First-principles data

Formula & Symmetry & System & measured & Theory & Remark & Result \\
\hline
Zr2Sn & I4/mmm & - & - & DFT (LDA) & doubtful: it includes the strain energy of another functional's geometry & energy relative to the I4/mcm phase -53.97 meV atom⁻¹ \\
TaVSn2Se8 & P-1 & - & - & rVV10 & - & calculated VBM–CBM gap 0.00 eV \\
Nb₃RuMo₄ & P4/mmm & - & - & MACE-MPA-0 (machine-learned potential) & - & formation enthalpy -0.02 eV per atom \\
BeMg₃S₂Te₂ & R3m & - & - & DFT-PBEsol & - & εs 8.0 \\
ZnY2Pd3 & P4/mmm & +1% biaxial strain in the (001) plane & - & DFT-r2SCAN & - & theoretical density 8.107 g/cc \\
Hf4NbCrN6 & Amm2 & - & - & rMS-RPBEl & - & total magnetic moment per atom 0.28 μB/atom \\
MgMn₃Te₄ & P4̄3m & - & - & DFT-PBEsol & not the ground state; doubtful: the gap is so narrow that the bands may be inverted & average electron effective mass 3.09 m_e \\
Mg₄SnSe₂Te₃ & R3m & - & - & DFT-PBEsol & - & formation enthalpy -0.84 eV per atom \\
Cr₂PdTe₆ & P3̄1m & at p = 4 GPa & - & PBEsol+SOC & - & total magnetic moment per atom 0.55 μB/atom \\
TiNiCo₆ & P4/mmm & P4/mmm ordered phase, 33% dissimilar pairs & - & DFT-PBEsol & - & total magnetic moment per atom 1.07 μB/atom \\
Sr₂AgBi & Fm3̄m & - & - & DFT-HSE06 & doubtful: the gap is so narrow that the bands may be crossed or inverted & calculated VBM–CBM gap 0.08 eV \\
C₁₄H₁₈Au₂Cl₄N₂ & C2/m & +0.75% (001) biaxial strain & unstrained C14H18Au2Cl4N2 (C2/m): volume 11.88 Å³/atom (298 K, diffraction) & PET-OMat-S+D3(BJ) (machine-learned potential) & - & V/N 11.4 Å^3/atom \\
lanthanum yttrium oxide (LaYO₃) & P6̄m2 & +1.6% (0001) biaxial strain & - & DFT (LDA) & - & average electron effective mass 0.52 m_e \\
Ti₅Ru₆ & Immm & -2% (100) biaxial strain & - & DFT-r2SCAN & - & lattice parameter a 4.368 angstrom; unit cell dimension b 5.952 angstrom; c 12.50 angstrom; theoretical density 8.643 g/cc; mean NN distance 2.546 angstrom; shortest bond length from Ru to its first coordination sphere 2.517 angstrom \\
K₂PbSnGeTe₄ & Cm & - & - & MS2 & - & calculated smallest valence-to-conduction band gap at the same k-point 1.123 eV \\
Mn₃Al₃SiGe₂ & Aem2 & - & - & DFT-HSE06 & - & formation enthalpy 0.25 eV per atom \\
InNbP₂O₈ & C2/m & - & - & DFT-HSE06 & - & V/N 16.4 Å^3/atom \\
OII-hafnium oxide & - & +2% [010] uniaxial strain & unstrained HfO2 (phase not stated): refractive index 1.95 (infrared) & DFT-HSE06 & - & strong-absorption onset (α = 10 μm⁻¹) 6.586 eV; reflectance (589 nm) 14.34 %; n at 589 nm 2.219; imaginary part of the refractive index at 589 nm 0.000; n at 193 nm 2.876; imaginary part of the refractive index at 193 nm 0.090 \\
LiAgSO₄ & I4̄ & - & - & vdW-DF & - & Voigt–Reuss–Hill shear modulus 9.46 GPa; modulus of elasticity (Hill average) 26.38 GPa; elastic tensor component C11 54.44 GPa; elastic tensor component C12 32.71 GPa; elastic tensor component C13 37.73 GPa \\
TiW₃S₄Se₄ & P3m1 & - & - & GAM & - & near-Fermi-level density of states (DOS, window half-width ≈ 0.4 eV) 0.150 states/eV per atom \\
Mo₄VCo₅ & P4/mmm & - & - & MACE-MPA-0 (machine-learned potential) & - & elastic tensor component C44 109.3 GPa; Poisson's ratio from the Hill-averaged bulk and shear moduli 0.342; longitudinal sound velocity vl (polycrystalline) 5.987 km/s; transverse wave speed cT in a polycrystalline solid 2.936 km/s; θD from the mean sound velocity 419.9 K \\
CaCr2In4 & I4/mmm & - & - & DFT-PBEsol & not the ground state; without LO-TO splitting & highest optical phonon frequency at Γ 225 cm^-1 \\
tantalum disilicide (TaSi₂) & Cmcm & - & TaSi2 (P6422): volume 14.47 Å³/atom (diffraction) & DFT-PBEsol & - & V/N 14.7 Å^3/atom \\
CdPtSi & Pnma & - & - & MS2 & - & near-Fermi-level density of states (DOS, window half-width ≈ 0.4 eV) 0.320 states/eV per atom \\